Crystal  Space group  System  Theory  Cell volume per atom [Å³ per atom]  measured
CdZn4O5  I4/mmm  -1% biaxial strain in the (001) plane  r2SCAN meta-GGA  11  -
SnSr4S5  I4/m  -  HSE06 hybrid DFT  27  -
Ga2In4Se5S  P3m1  -1.2% uniaxial strain along [1-100]  r2SCAN+D3(BJ)  27  -
C22H16N2  P2_1/c  at 0.5 GPa  HSE06+D3  10  C22H16N2 (P21/c) at ambient pressure: volume = 10.29 Å³/atom (120 K, diffraction)
Bi2PbBa2  Cmc2_1  -  PET-OMat-S (machine-learned potential)  43  -
In5P2As2Sb  C2  -  DFT (PBEsol)  28  -
C6H2B2Cl2O4  P-1  -  r2SCAN+D3(BJ)  13  volume = 13.04 Å³/atom (100 K, diffraction)
Ni2Ag3Cu2  C2/m  -  DFT (PBEsol)  13  -